{"compound": "LaZn3Si2", "space_group": "P6/mmm", "method": "PET-OMAD-S (machine-learned potential)", "volume per atom [Å3/atom]": 18}
{"compound": "CsCl-type YZn", "method": "PBEsol", "C44 [GPa]": 46.73, "Poisson's ratio ν_H in the Hill approximation": 0.277, "longitudinal wave velocity of the polycrystalline aggregate [km/s]": 4.360, "polycrystalline transverse sound velocity [km/s]": 2.421, "θ_D from the mean sound velocity [K]": 287.4, "lab value": "C44 47.3 GPa (single crystal, single-crystal measurement), Debye temperature 307 K (from the elastic constants, on a single crystal)"}
{"compound": "Hg4ZnSeTe4", "space_group": "I-4", "method": "SevenNet-l3i5 (machine-learned potential)", "E_f [eV atom⁻¹]": -0.2}
{"compound": "rutile germania", "space_group": "P4_2/mnm", "system": "+1% equibiaxial strain in (100)", "method": "PBEsol", "volume per atom [Å3/atom]": 10, "lab value": "unstrained GeO2 (P42/mnm): volume 9.20 Å³/atom (diffraction)"}
{"compound": "LiAgCo2O4", "space_group": "P63/mmc", "method": "PBE+U", "lattice constant a [Å]": 2.895, "length of lattice vector c [Å]": 23.31}
{"compound": "PZT 50/50", "space_group": "I4mm", "system": "-1.6% equibiaxial strain in (001)", "method": "PET-MAD-S 1.6 (machine-learned potential)", "volume per atom [Å3/atom]": 14}
{"compound": "zinc-blende SiGe", "space_group": "F-43m", "method": "r2SCAN", "volume per atom [Å3/atom]": 21}
{"compound": "tetragonal PbTiO3", "space_group": "P4mm", "method": "GW (G0W0 from PBE)", "theoretical electronic band gap [eV]": 3.4}
{"compound": "Hf2GeSiO8", "space_group": "I-4", "method": "LAK", "electron effective mass m* [m₀]": 1.48}
{"compound": "gallium telluride", "system": "two-dimensional (2D) nanosheet", "method": "HSE06@PBE", "conduction band minimum below the vacuum level [eV]": 3.5}
{"compound": "PdAs6H12O4", "space_group": "C2/m", "method": "PBEsol", "remark": "doubtful: it includes the strain energy of another functional's geometry", "E_f [eV atom⁻¹]": -0.2}
{"compound": "PtNi3Ge4", "space_group": "Pmc2_1", "method": "LDA", "volume per atom [Å3/atom]": 14}
{"compound": "CoZnO2", "space_group": "P3m1", "system": "-2.4% equibiaxial strain in (0001)", "method": "PBEsol", "net spin moment [μ_B/atom]": 0.7}
{"compound": "SiC7", "space_group": "P-43m", "system": "+2.4% equibiaxial strain in (001)", "method": "PBE", "volume per atom [Å3/atom]": 7}
{"compound": "Hf4Sn2SiGeO16", "space_group": "Pmmm", "system": "-0.5% [010] uniaxial strain", "method": "PBE", "d_max from Si to its first coordination shell [Å]": 1.923, "average lateral strain [%]": 0.091}
{"compound": "Hf2IrAgSn2", "space_group": "R3m", "system": "uniaxial strain ∥ [1-100]: +1.6%, transverse dimensions constant", "method": "PET-OMat-S+D3(BJ) (machine-learned potential)", "strain energy per atom [meV atom⁻¹]": 3.363, "uniaxial tensile stress (negative in compression) [GPa]": 3.073}
{"compound": "InAlAs2", "space_group": "P4/mmm", "method": "LDA", "volume per atom [Å3/atom]": 20}
{"compound": "In4Ga4SSe7", "space_group": "P3m1", "system": "at 8 GPa", "method": "PET-OMAD-S+D3(BJ) (machine-learned potential)", "volume per atom [Å3/atom]": 21}
{"compound": "Ca3SnCl8", "space_group": "P3m1", "method": "LDA", "harmonic average of the effective mass of holes over crystal directions [m₀]": 4.089, "Voigt–Reuss–Hill shear modulus [GPa]": 10.89, "Young's modulus (Voigt–Reuss–Hill average) [GPa]": 28.28, "C11 [GPa]": 48.67, "C12 [GPa]": 18.60}
{"compound": "V3B4", "space_group": "Immm", "method": "r2SCAN", "d_max from B to its first coordination shell [Å]": 1.756}
{"compound": "ReSn2S6", "space_group": "P-3m1", "method": "rVV10", "volume per atom [Å3/atom]": 22}
{"compound": "ZrReS2Se2", "space_group": "P-6m2", "method": "PBEsol", "DOS within ~0.2 eV of E_F [states/eV per atom]": 0.495}
{"compound": "KNbH3", "space_group": "Pm-3m", "system": "+2% equibiaxial strain in (111)", "method": "PBEsol", "strain energy per atom [meV atom⁻¹]": 3.416, "mean in-plane stress (negative in compression) [GPa]": 2.741}
{"compound": "cubic STO", "space_group": "Pm-3m", "system": "-3% [111] uniaxial strain", "method": "PBEsol", "harmonic average of the effective mass of holes over crystal directions [m₀]": 1.151, "strain energy per atom [meV atom⁻¹]": 9.954, "uniaxial tensile stress (negative in compression) [GPa]": -8.887}
{"compound": "VReSe2S2", "system": "two-dimensional (2D) nanosheet, in-plane uniaxial ε = +1%, ⊥ shortest lattice translation, other dimensions kept constant", "method": "r2SCAN", "remark": "doubtful", "ionization potential (IP) [eV]": 5.5}
{"compound": "TaWSe4", "space_group": "P-3m1", "system": "-0.5% biaxial strain in the (0001) plane", "method": "rev-vdW-DF2", "DOS within ~0.4 eV of E_F [states/eV per atom]": 0.370}
{"compound": "Ge3Sn3Si2", "space_group": "Cm", "system": "at 4.5 GPa", "method": "PET-OMat-S (machine-learned potential)", "volume per atom [Å3/atom]": 27}
{"compound": "YAlO3", "space_group": "Imma", "system": "+1.5% uniaxial strain along [001], other dimensions held", "method": "PBEsol", "remark": "without LO-TO splitting", "maximum zone-center phonon frequency (no LO-TO splitting) [cm-1]": 741}
{"compound": "B2 MgAg", "space_group": "Pm-3m", "method": "PBEsol", "DOS within ~0.2 eV of E_F [states/eV per atom]": 0.285, "Fermi velocity averaged over the Fermi surface [10⁵ m/s]": 12.86}
{"compound": "Na2V3Cl8", "space_group": "R-3m", "method": "PBE", "remark": "not the ground state", "E_f [eV atom⁻¹]": -1.4}
{"compound": "ZrNbN2", "space_group": "R-3m", "method": "r2SCAN", "ρ [g cm⁻³]": 7.752, "mean nearest-neighbor separation [Å]": 2.244}
{"compound": "Mn2Co4GeSb", "space_group": "R-3m", "system": "-3% biaxial strain in the (0001) plane, other dimensions held", "method": "PBE", "DOS within ~0.2 eV of E_F [states/eV per atom]": 0.401, "DOS spin polarization near E_F [%]": 14.25, "highest spin magnetic moment among all atomic sites [μ_B]": 3.373}